Simulation summary

| crystal | symmetry | system | experiment | functional | remark | result |
|---|---|---|---|---|---|---|
| TiTa₂W₄ | C2/m | - | - | r²SCAN | - | average volume per atom 17 Å3/atom |
| TaRu₅Al₄ | P4/mmm | Ru_Ta⁰ center, 40-atom cell | - | r²SCAN | - | mean outward NN displacement Δr around the defect 0.011 angstrom; maximum atomic displacement in the host lattice 0.020 angstrom |
| Hf2V2SiGe | Cmcm | - | - | PBEsol | doubtful: it relaxed to a cell whose proportions differ from the given one's by over 8% | electronic DOS in a window of about ±0.4 eV centered on the Fermi energy 0.578 states/eV per atom; enthalpy of mixing ΔH_mix from the I4/mmm end members HfVGe and HfVSi 0.815 meV per atom |
| zirconium monosulfide | P4/nmm | Sc_Zr center, 1 in 16 | - | r2SCAN+SOC | - | electronic DOS in a window of about ±0.4 eV centered on the Fermi energy 0.567 states/eV per atom |
| Pt₃TaTeSe₇ | Pm | - | - | rVV10 | - | enthalpy of formation -0.4 eV atom⁻¹ |
| CrPt₂Al | P4/mmm | Ga_Al center, 12.5% Ga | - | PBEsol | - | lattice constant a 3.959 angstrom; lattice parameter c 3.637 angstrom; average distance from the dopant site to its 12 nearest neighbors 2.734 angstrom; atomic volume change ΔΩ/Ω0 0.189 % |
| ScZrSi | P31m | - | - | PBEsol | - | electronic DOS in a window of about ±0.4 eV centered on the Fermi energy 1.075 states/eV per atom |
| fluorite neptunium dioxide | - | - | formation enthalpy -1070 kJ/mol (298 K) | r²SCAN | doubtful: it includes the strain energy of another functional's geometry | enthalpy of formation -3.8 eV atom⁻¹ |
| lithium gallate (110) surface | I4̄2d | 6.3 Å film | - | HISS | - | ionisation energy 8.0 eV |
| Ba2Pb4HfO8 | I4/mmm | - | - | PBEsol | - | enthalpy of formation -2.0 eV atom⁻¹ |
| AlBP₂ | Pmn2₁ | - | - | HSE06 | - | lattice constant a 3.463 angstrom; unit-cell edge length b 6.320 angstrom; lattice parameter c 5.712 angstrom; density 2.650 g/cm3; average nearest-neighbor distance ⟨dNN⟩ 2.071 angstrom; shortest interatomic distance 1.970 angstrom |
| Ga7AlTeSe7 | P3m1 | - | - | LDA | - | calculated largest gap near EF 0.576 eV; calculated energy gap between occupied and unoccupied states 0.576 eV |
| MgYAu₂ | Fm3̄m | - | - | HSE06 | - | electronic DOS in a window of about ±0.4 eV centered on the Fermi energy 0.461 states/eV per atom |
| CaY2Se4 | Imma | (110) surface, 14.5 Å film | - | HSEsol+SOC | doubtful: it includes the strain energy of another functional's geometry | γ_surf 0.5 J m-2 |
| lutetium pyrogermanate | C2/m | N_O center (site 3 of 3), 1 in 21 | - | WC | - | cell spin magnetic moment 1 μB; maximum atom-resolved spin moment 0.750 μB |
| NiSb₇Te₆ | C2/m | close pair | - | LDA+U | doubtful: it includes the strain energy of another functional's geometry | binding energy Eb of the defect pair (negative for attraction) -0.403 eV |